r²SCAN+rVV10 gives cubic Au1 Ca3 N1 in Pm-3m a volume of 21.9 Å³ per atom. In the lab, Au1 Ca3 N1 (Pm-3m) shows a volume of 22.42 Å³/atom (diffraction). rev-vdW-DF2 predicts that rhombohedral Ga2 S1 Se1 in R3m has a volume of 23.4 Å³ per atom.